DFT results

Hg$_{2}$ZnS$_{3}$ [Cc] | r2SCAN+rVV10 | total magnetic moment per atom: 0.0 Bohr magnetons per atom
LaBiO$_{2}$I$_{2}$ [P4mm] | r2SCAN+D4 | total magnetic moment per atom: 0.0 Bohr magnetons per atom
Li₂SrSiTe₄ [No. 121] | r2SCAN+rVV10 | total magnetic moment per atom: 0.0 Bohr magnetons per atom
La$_{3}$CSb [Cmcm] | r2SCAN meta-GGA (remark: the magnetic order is undecided) | total magnetic moment per atom: 0.3 Bohr magnetons per atom
MgHg2CdS4 [I-42m] | r2SCAN meta-GGA | total magnetic moment per atom: 0.0 Bohr magnetons per atom
Ge2Se3 [R-3m] | optB86b-vdW | total magnetic moment per atom: 0.0 Bohr magnetons per atom
orthorhombic manganese(II) orthovanadate | r2SCAN meta-GGA | total magnetic moment per atom: 0.0 Bohr magnetons per atom
Sc$_{4}$GeS$_{2}$ [Cmcm] | r2SCAN+rVV10 | total magnetic moment per atom: 0.0 Bohr magnetons per atom
Ga$_{5}$As$_{3}$Te$_{3}$ [Cm] | r2SCAN+rVV10 | total magnetic moment per atom: 0.0 Bohr magnetons per atom
HfW [Pm-3m] | r2SCAN meta-GGA | total magnetic moment per atom: 0.0 Bohr magnetons per atom
In3Se2S2 [C2/m] | DFT (PBEsol) | total magnetic moment per atom: 0.0 Bohr magnetons per atom
SrCaPt [P2$_{1}$/c] | r2SCAN meta-GGA | total magnetic moment per atom: 0.0 Bohr magnetons per atom
MgGa2SiN4 [Pmn21] | r2SCAN+rVV10 | total magnetic moment per atom: 0.0 Bohr magnetons per atom
CrNb$_{3}$S$_{6}$ [P6$_{3}$22] | r2SCAN meta-GGA | total magnetic moment per atom: 0.3 Bohr magnetons per atom; vs observed: saturation moment per atom 0.32 μB (hexagonal Nb3CoS6 type, single crystal, 2 K, SQUID magnetometry)
Mg$_{3}$Au$_{2}$Ga [P$\bar{3}$m1] | r2SCAN meta-GGA | total magnetic moment per atom: 0.0 Bohr magnetons per atom
Ag$_{4}$GeTe$_{4}$ [Cmcm] | r2SCAN meta-GGA | total magnetic moment per atom: 0.0 Bohr magnetons per atom
La3HgO2 [C2/m] | r2SCAN meta-GGA (remark: the magnetic order is undecided) | total magnetic moment per atom: 0.1 Bohr magnetons per atom
tetradymite-type Sb$_{2}$Te$_{2}$Se [R$\bar{3}$m] | vdW-DF-cx | total magnetic moment per atom: 0.0 Bohr magnetons per atom
HfB2O5 [P21/c] | r2SCAN0 | total magnetic moment per atom: 0.0 Bohr magnetons per atom
NaInSe$_{2}$ [I$\bar{4}$2d] | r2SCAN+rVV10 | total magnetic moment per atom: 0.0 Bohr magnetons per atom
scheelite-type BaMoO4 [I41/a] | r2SCANh | total magnetic moment per atom: 0.0 Bohr magnetons per atom
Cd2MnTe3 [P3m1] | r2SCAN meta-GGA | total magnetic moment per atom: 0.0 Bohr magnetons per atom
Fe$_{4}$Co$_{8}$Ga$_{3}$Ge [R$\bar{3}$m] | r2SCAN meta-GGA | total magnetic moment per atom: 1.3 Bohr magnetons per atom
SrAlO(BO3) [Ccc2] | DFT (PBEsol) | total magnetic moment per atom: 0.0 Bohr magnetons per atom